Calculated properties

ScZrN [P-6m2]
functional: PET-OMAD-S (machine-learned potential)
C44: 33.01 GPa
Poisson's ratio (Hill): 0.277
longitudinal sound velocity vl (polycrystalline): 6.098 km s⁻¹
isotropic aggregate VS: 3.385 km s⁻¹
θD from elastic constants: 450.1 K

indium(III) arsenide [P42/mnm]
functional: PET-OMAD-S (machine-learned potential)
C44: 18.02 GPa
Poisson's ratio (Hill): 0.363
empirically estimated Vickers hardness: 2.223 GPa
longitudinal sound velocity vl (polycrystalline): 3.609 km s⁻¹
isotropic aggregate VS: 1.671 km s⁻¹
θD from elastic constants: 180.6 K
experiment: InAs (F-43m): Poisson's ratio = 0.282 (isotropic average of measured elastic constants), longitudinal speed of sound = 4.2 km/s, transverse speed of sound = 2.35 km/s, Debye temperature = 262 K; InAs (zinc blende, F-43m): microindentation hardness = 330 kgf/mm² (20 g load, PMT-3 microhardness tester)

CaLaAu2As2 [P-3m1]
functional: SevenNet-0 (machine-learned potential)
C44: 15.08 GPa
Poisson's ratio (Hill): 0.388
longitudinal sound velocity vl (polycrystalline): 3.295 km s⁻¹
isotropic aggregate VS: 1.411 km s⁻¹
θD from elastic constants: 165.8 K

Mg2In2S2Se3 [P-3m1]
functional: PET-OMat-S+D3(BJ) (machine-learned potential)
C44: 9.14 GPa
Poisson's ratio (Hill): 0.311

Ca2LaNbO6 [R-3]
functional: MACE-MPA-0+D3(BJ) (machine-learned potential)
C44: 49.71 GPa
Poisson's ratio (Hill): 0.303
longitudinal sound velocity vl (polycrystalline): 6.535 km s⁻¹
isotropic aggregate VS: 3.475 km s⁻¹
θD from elastic constants: 473.7 K

In5PAs3Sb [R3m]
functional: DFT-PBEsol
C44: 22.22 GPa
Poisson's ratio (Hill): 0.302
empirically estimated Vickers hardness: 3.702 GPa
longitudinal sound velocity vl (polycrystalline): 3.975 km s⁻¹
isotropic aggregate VS: 2.116 km s⁻¹
θD from elastic constants: 229.5 K

HfZrTi2As2 [I4mm]
functional: MACE-MPA-0 (machine-learned potential)
C44: 81.72 GPa
Poisson's ratio (Hill): 0.288
longitudinal sound velocity vl (polycrystalline): 5.684 km s⁻¹
isotropic aggregate VS: 3.103 km s⁻¹
θD from elastic constants: 398.1 K

Y2Pt3NiAl2 [P3m1]
functional: PET-OMat-S (machine-learned potential)
C44: 43.62 GPa
Poisson's ratio (Hill): 0.323
longitudinal sound velocity vl (polycrystalline): 4.200 km s⁻¹
isotropic aggregate VS: 2.147 km s⁻¹
θD from elastic constants: 271.1 K

MoV [Pm-3m]
functional: DFT (LDA)
C44: 57.40 GPa
Poisson's ratio (Hill): 0.356
longitudinal sound velocity vl (polycrystalline): 6.380 km s⁻¹
isotropic aggregate VS: 3.013 km s⁻¹
θD from elastic constants: 422.2 K

CdHgZn4Te6 [P3m1]
functional: PET-OMat-S+D3(BJ) (machine-learned potential)
C44: 14.16 GPa
Poisson's ratio (Hill): 0.330
longitudinal sound velocity vl (polycrystalline): 3.288 km s⁻¹
isotropic aggregate VS: 1.657 km s⁻¹
θD from elastic constants: 177.3 K

RbSnInBr6 [P312]
functional: HISS
C44: 4.67 GPa
highest zone-center phonon frequency of the computed cell: 179.9 cm⁻¹
Poisson's ratio (Hill): 0.368
longitudinal sound velocity vl (polycrystalline): 2.058 km s⁻¹
isotropic aggregate VS: 0.940 km s⁻¹
θD from elastic constants: 92.61 K

CuAuSn [I4mm]
functional: DFT-PBEsol
C44: 36.14 GPa
direction-averaged ωp: 7.392 eV
ħω_p,ab: 7.938 eV
c-axis Drude plasma frequency: 6.156 eV
⟨ρλ⟩ (orientational average): 10.71 10⁻¹⁶ Ω m²
ρλ perpendicular to the c-axis: 9.505 10⁻¹⁶ Ω m²

silver orthotellurate [R-3]
functional: SevenNet-0 (machine-learned potential)
remark: doubtful: it relaxed to a cell whose proportions differ from the given one's by over 8%
C44: 16.98 GPa
Poisson's ratio (Hill): 0.388
longitudinal sound velocity vl (polycrystalline): 2.858 km s⁻¹
isotropic aggregate VS: 1.225 km s⁻¹
θD from elastic constants: 165.4 K

Sr2CuO2Cl [R-3m]
functional: PET-OMAD-S (machine-learned potential)
C44: 18.14 GPa
Poisson's ratio (Hill): 0.328
longitudinal sound velocity vl (polycrystalline): 4.483 km s⁻¹
isotropic aggregate VS: 2.270 km s⁻¹
θD from elastic constants: 275.7 K

Cs2TeN2 [R-3m]
functional: MACE-MPA-0 (machine-learned potential)
C44: 4.71 GPa
Poisson's ratio (Hill): 0.373
longitudinal sound velocity vl (polycrystalline): 2.456 km s⁻¹
isotropic aggregate VS: 1.106 km s⁻¹
θD from elastic constants: 114.1 K

Mg2Hf3Cu [P4/mmm]
functional: MACE-MPA-0 (machine-learned potential)
C44: 67.24 GPa
Poisson's ratio (Hill): 0.296
longitudinal sound velocity vl (polycrystalline): 3.729 km s⁻¹
isotropic aggregate VS: 2.006 km s⁻¹
θD from elastic constants: 244.4 K

Ta4Al2CN [P-3m1]
functional: PET-OMat-S (machine-learned potential)
C44: 135.2 GPa
Poisson's ratio (Hill): 0.287
longitudinal sound velocity vl (polycrystalline): 5.114 km s⁻¹
isotropic aggregate VS: 2.796 km s⁻¹
θD from elastic constants: 382.2 K

TaRh [P4/mmm]
functional: MACE-MPA-0 (machine-learned potential)
C44: 81.25 GPa
Poisson's ratio (Hill): 0.360
longitudinal sound velocity vl (polycrystalline): 4.698 km s⁻¹
isotropic aggregate VS: 2.197 km s⁻¹
θD from elastic constants: 292.5 K

CaPdAuZn [R3m]
functional: PET-MAD-S 1.6 (machine-learned potential)
C44: 22.08 GPa
Poisson's ratio (Hill): 0.301
longitudinal sound velocity vl (polycrystalline): 3.408 km s⁻¹
isotropic aggregate VS: 1.819 km s⁻¹
θD from elastic constants: 221.3 K

Ca3NF3 [Pm-3m]
functional: DFT-PBEsol
C44: 46.69 GPa
Poisson's ratio (Hill): 0.220
longitudinal sound velocity vl (polycrystalline): 7.264 km s⁻¹
isotropic aggregate VS: 4.354 km s⁻¹
θD from elastic constants: 576.1 K

InGeTe3 [R-3]
functional: DFT (LDA)
C44: 9.16 GPa
Poisson's ratio (Hill): 0.275

GdCuO2 [P63/mmc]
functional: DFT-r2SCAN
C44: 12.22 GPa
maximum site-projected spin moment: 6.916 μ_B
Poisson's ratio (Hill): 0.380

Cd3ZnSeTe3 [R3m]
functional: SevenNet-0 (machine-learned potential)
C44: 9.70 GPa
Poisson's ratio (Hill): 0.372
longitudinal sound velocity vl (polycrystalline): 2.982 km s⁻¹
isotropic aggregate VS: 1.346 km s⁻¹
θD from elastic constants: 141.0 K

CaYCuGa [F-43m]
functional: DFT-HSE06
C44: 44.69 GPa
Poisson's ratio (Hill): 0.258
longitudinal sound velocity vl (polycrystalline): 4.489 km s⁻¹
isotropic aggregate VS: 2.562 km s⁻¹
θD from elastic constants: 298.7 K

LiIBr2 [P63/mmc]
functional: DFT-HSE06
C44: -0.27 GPa

Na2InRhCl6 [R3]
functional: PET-OMat-S+D3(BJ) (machine-learned potential)
C44: 6.96 GPa
Poisson's ratio (Hill): 0.284
longitudinal sound velocity vl (polycrystalline): 3.075 km s⁻¹
isotropic aggregate VS: 1.688 km s⁻¹
θD from elastic constants: 192.8 K

Ba3GaO5 [I4/mcm]
functional: MACE-MPA-0 (machine-learned potential)
C44: 17.41 GPa
highest zone-center phonon frequency of the computed cell: 570.8 cm⁻¹
Poisson's ratio (Hill): 0.351
longitudinal sound velocity vl (polycrystalline): 3.950 km s⁻¹
isotropic aggregate VS: 1.894 km s⁻¹
θD from elastic constants: 241.4 K

CsZnP [P-6m2]
functional: MACE-MPA-0+D3(BJ) (machine-learned potential)
C44: 17.96 GPa
Poisson's ratio (Hill): 0.222
longitudinal sound velocity vl (polycrystalline): 3.764 km s⁻¹
isotropic aggregate VS: 2.251 km s⁻¹
θD from elastic constants: 243.6 K

LiPbNO [R3m]
functional: PET-OMat-S (machine-learned potential)
C44: 22.23 GPa
Poisson's ratio (Hill): 0.279
longitudinal sound velocity vl (polycrystalline): 4.021 km s⁻¹
isotropic aggregate VS: 2.226 km s⁻¹
θD from elastic constants: 298.7 K

MgZrPd2 [P4/mmm]
functional: SevenNet-l3i5 (machine-learned potential)
C44: 32.53 GPa
Poisson's ratio (Hill): 0.426

TiNi3Al2 [P4/mmm]
functional: PET-OMat-S (machine-learned potential)
C44: 92.70 GPa
Poisson's ratio (Hill): 0.375

Au2AgSn2 [P3m1]
functional: PET-OMat-S (machine-learned potential)
C44: 3.46 GPa
Poisson's ratio (Hill): 0.473
longitudinal sound velocity vl (polycrystalline): 2.534 km s⁻¹
isotropic aggregate VS: 0.568 km s⁻¹
θD from elastic constants: 67.81 K